Relaxed structures from a DFT study of Fe on Ga's site in GaAs (F-43m)

They can include metastable forms and reference structures, such as a clean host or a free molecule. Learned potentials proposed many of the starting structures, and made any amorphous part.

A periodic cell (As27FeGa26, charge -1, net moment 2 μB), relaxed in DD-RSH-CAM with forces of up to 0.12 eV/Å left:
54
Lattice="-8.502 0 8.502 0 8.502 8.502 -8.502 8.502 0" pbc="T T T"
Fe -8.467 8.471 0.002
As -7.085 7.089 4.235
As -9.915 9.924 4.239
As -4.252 4.254 4.251
Ga -5.672 5.68 5.667
Ga -8.5 8.502 5.657
Ga -11.34 11.326 5.668
As -7.082 4.252 7.082
As -9.919 7.091 7.086
As -4.237 7.087 7.081
As -12.771 9.922 7.091
As -7.08 9.919 7.082
As -9.923 12.75 7.083
Ga -8.502 5.665 8.503
Ga -11.349 8.502 8.503
Ga -5.655 8.502 8.5
Ga -14.185 11.338 8.534
Ga -8.502 11.335 8.502
Ga -11.33 14.172 8.52
As -9.924 4.254 9.923
As -12.771 7.09 9.921
As -7.083 7.091 9.92
As -15.591 9.939 9.924
As -9.923 9.919 9.923
As -4.239 9.926 9.918
As -12.754 12.757 9.916
As -7.085 12.753 9.921
As -9.906 15.567 9.9
Ga -11.338 5.683 11.333
Ga -14.186 8.547 11.323
Ga -8.504 8.501 11.347
Ga -16.978 11.342 11.327
Ga -11.343 11.341 11.345
Ga -5.671 11.329 11.338
Ga -14.164 14.174 11.341
Ga -8.527 14.171 11.329
Ga -11.308 16.988 11.307
As -12.746 15.607 12.75
As -9.923 7.089 12.767
As -12.75 9.912 12.757
As -7.091 9.922 12.769
As -15.59 12.756 12.751
As -9.914 12.753 12.76
Ga -11.318 8.546 14.189
Ga -14.162 11.342 14.164
Ga -8.535 11.33 14.191
Ga -16.991 14.166 14.171
Ga -11.341 14.172 14.166
Ga -14.193 16.984 14.19
As -9.908 9.919 15.604
As -12.745 12.751 15.593
As -15.589 15.546 15.587
Ga -11.319 11.331 16.974
Ga -14.172 14.164 16.984

A periodic cell (As27FeGa26, charge +1), relaxed in DD-RSH-CAM:
54
Lattice="-8.502 0 8.502 0 8.502 8.502 -8.502 8.502 0" pbc="T T T"
Ga -5.675 2.871 2.823
Ga -8.52 5.691 2.844
Ga -2.861 0.065 2.857
As -7.088 7.092 4.25
As -4.252 4.258 4.25
As -9.915 9.934 4.266
Ga -5.643 0.064 5.645
Ga -2.83 2.872 5.677
Ga -11.324 5.674 5.68
Ga -5.677 5.682 5.663
Ga -8.499 8.512 5.669
As -7.092 4.238 7.078
As -9.911 7.087 7.093
As -4.259 7.092 7.073
As -12.742 9.93 7.098
As -7.088 9.928 7.086
As -9.914 12.776 7.093
Ga -11.286 2.808 8.49
Ga -5.715 2.813 8.512
Ga -14.139 5.681 8.498
Ga -8.501 5.665 8.502
Ga -2.864 5.684 8.503
Ga -11.329 8.509 8.507
Ga -5.675 8.509 8.497
Ga -8.502 11.357 8.502
Fe -8.495 16.835 8.511
As -9.911 4.239 9.925
As -12.745 7.092 9.929
As -7.091 7.086 9.912
As -15.66 9.835 9.867
As -9.915 9.928 9.917
As -4.261 9.93 9.905
As -12.78 12.726 9.91
As -7.09 12.777 9.911
As -9.983 15.579 9.969
Ga -11.329 5.682 11.339
Ga -5.678 5.677 11.325
Ga -14.184 8.543 11.319
Ga -8.504 8.512 11.334
Ga -16.982 11.328 11.315
Ga -11.345 11.345 11.334
As -7.089 9.934 12.739
As -15.577 12.736 12.748
As -9.916 7.092 12.753
As -12.751 9.911 12.756
As -9.925 12.735 12.761
As -12.751 15.567 12.754
Ga -8.486 5.693 14.16
Ga -11.316 8.543 14.192
Ga -14.157 11.346 14.175
Ga -8.528 11.322 14.194
As -15.522 15.578 15.539
As -9.838 9.829 15.648
As -12.721 12.725 15.599

A periodic cell (As27FeGa26, charge +1, net moment 4 μB), relaxed in DD-RSH-CAM:
54
Lattice="-8.502 0 8.502 0 8.502 8.502 -8.502 8.502 0" pbc="T T T"
Ga -2.841 0.03 2.84
Ga -5.666 2.847 2.837
Ga -8.501 5.666 2.848
As -7.086 7.089 4.249
As -4.251 4.259 4.251
As -9.911 9.922 4.252
Ga -5.662 0.03 5.662
Ga -8.511 2.838 5.673
Ga -2.837 2.847 5.664
Ga -11.33 5.675 5.674
Ga -5.675 5.68 5.668
Ga -8.5 8.512 5.672
As -7.088 4.244 7.083
As -9.915 7.086 7.089
As -4.255 7.088 7.081
As -12.752 9.923 7.091
As -7.085 9.924 7.087
As -9.923 12.751 7.082
Ga -11.325 2.837 8.499
Ga -5.676 2.84 8.504
Ga -14.15 5.666 8.508
Ga -8.502 5.67 8.502
Ga -2.853 5.668 8.493
Ga -11.333 8.512 8.504
Ga -5.671 8.512 8.5
Ga -8.502 11.35 8.502
Fe -8.496 16.957 8.508
As -9.916 4.244 9.92
As -12.748 7.088 9.922
As -7.088 7.085 9.916
As -15.594 9.903 9.912
As -9.917 9.924 9.918
As -4.252 9.923 9.913
As -12.758 12.744 9.919
As -7.081 12.752 9.922
As -9.944 15.555 9.938
Ga -8.495 2.841 11.333
Ga -11.33 5.68 11.335
Ga -5.673 5.676 11.331
Ga -14.167 8.518 11.338
Ga -8.504 8.512 11.333
Ga -11.34 11.341 11.337
As -9.917 7.088 12.754
As -12.751 9.911 12.755
As -7.091 9.922 12.753
As -15.583 12.745 12.752
As -9.921 12.743 12.757
As -12.752 15.578 12.754
Ga -8.505 5.668 14.157
Ga -11.334 8.518 14.171
Ga -14.165 11.341 14.17
As -9.905 9.896 15.601
As -12.744 12.743 15.588
As -15.562 15.555 15.568

A periodic cell (As27FeGa26, net moment 3 μB), relaxed in DD-RSH-CAM:
54
Lattice="-8.502 0 8.502 0 8.502 8.502 -8.502 8.502 0" pbc="T T T"
Ga -2.829 0.016 2.825
Ga -5.672 2.838 2.835
As -7.076 7.088 4.237
As -9.912 9.919 4.247
As -4.252 4.25 4.25
Ga -5.675 0.016 5.676
Ga -2.833 2.838 5.665
Ga -11.334 5.679 5.669
Ga -5.673 5.677 5.666
Ga -8.494 8.501 5.661
As -7.083 4.245 7.084
As -9.915 7.091 7.089
As -4.244 7.083 7.073
As -12.755 9.924 7.09
As -7.08 9.918 7.084
As -9.923 12.751 7.084
Ga -8.502 5.666 8.502
Ga -2.849 5.663 8.509
Ga -11.346 8.501 8.508
Ga -5.658 8.5 8.497
Ga -14.178 11.343 8.525
Ga -8.502 11.34 8.502
Fe -8.493 16.973 8.509
As -9.921 4.245 9.92
As -12.761 7.083 9.93
As -7.087 7.09 9.917
As -15.582 9.927 9.926
As -9.922 9.918 9.92
As -4.249 9.925 9.915
As -12.762 12.748 9.928
As -7.082 12.754 9.92
As -9.953 15.537 9.938
Ga -11.333 5.677 11.335
Ga -5.668 5.681 11.336
Ga -14.171 8.546 11.333
Ga -8.509 8.501 11.343
Ga -16.984 11.347 11.331
Ga -11.339 11.342 11.341
Ga -8.512 14.17 11.343
As -15.578 12.751 12.749
As -9.928 7.086 12.764
As -12.749 9.922 12.756
As -7.092 9.92 12.758
As -9.924 12.75 12.76
As -12.751 15.591 12.755
Ga -8.495 5.667 14.162
Ga -11.33 8.544 14.178
Ga -14.163 11.342 14.167
Ga -8.524 11.342 14.179
As -9.915 9.917 15.59
As -12.739 12.747 15.581
As -15.555 15.535 15.566
Ga -11.324 11.338 16.98
Ga -14.154 14.163 16.993
